{"formula": "RuFe2Pt", "sg": "P4/mmm, tetragonal", "xc": "LDA", "net magnetization [μ_B/atom]": 0.0}
{"formula": "WHf2VO8", "sg": "Pm, monoclinic", "case": "on the lattice of WTi2VO8", "xc": "r²SCAN", "net magnetization [μ_B/atom]": 0.2}
{"formula": "Mn6ZnGaC2", "sg": "P4/mmm, tetragonal", "xc": "SCAN", "net magnetization [μ_B/atom]": 1.3}
{"formula": "Cu2TlSe2O10", "sg": "C2/m", "case": "-1.5% biaxial strain in the (001) plane", "xc": "LDA", "net magnetization [μ_B/atom]": 0.0}
{"formula": "Mn2FeGe", "sg": "Ama2, orthorhombic", "case": "-1.5% uniaxial strain along [001]", "xc": "PBE", "net magnetization [μ_B/atom]": 1.2}
{"formula": "CaMn2Sb2", "sg": "P-3m1, trigonal", "case": "at 2 GPa", "xc": "PBE", "net magnetization [μ_B/atom]": 0.0}
{"formula": "MnSnSe3", "sg": "R3, rhombohedral", "xc": "HSE06", "net magnetization [μ_B/atom]": 0.8}
{"formula": "RbAg2FeO3", "sg": "Pnma, orthorhombic", "xc": "r²SCAN", "net magnetization [μ_B/atom]": 0.0}
{"formula": "Eu3Pd13B2", "sg": "P6/mmm, hexagonal", "xc": "PBE+U", "net magnetization [μ_B/atom]": 1.1}
{"formula": "LiMnPO4", "sg": "I-4, tetragonal", "xc": "LAK", "net magnetization [μ_B/atom]": 0.7}
{"formula": "perovskite SrCoO3", "case": "-1.6% biaxial strain in the (001) plane", "xc": "SCAN", "net magnetization [μ_B/atom]": 0.5, "lab value": "unstrained SrCoO3 (cubic perovskite, Pm-3m): saturation moment per atom = 0.5 μB"}
{"formula": "Sr3ZrRuO7", "sg": "I4mm, tetragonal", "xc": "r²SCAN", "net magnetization [μ_B/atom]": 0.2}
{"formula": "SrMnCO2", "sg": "Pmmm, orthorhombic", "case": "-1% uniaxial strain along [100]", "xc": "r²SCAN", "net magnetization [μ_B/atom]": 0.0}
{"formula": "RuCo", "sg": "P3m1, trigonal", "case": "-2% biaxial strain in the (0001) plane", "xc": "r²SCAN", "net magnetization [μ_B/atom]": 0.8}
{"formula": "MnFeCo4Ni2", "sg": "P3m1, trigonal", "case": "+2% biaxial strain in the (0001) plane", "xc": "WC", "net magnetization [μ_B/atom]": 1.1}
{"formula": "TaV2MoO6", "sg": "R3, rhombohedral", "case": "+1% uniaxial strain along [0001]", "xc": "WC", "net magnetization [μ_B/atom]": 0.3}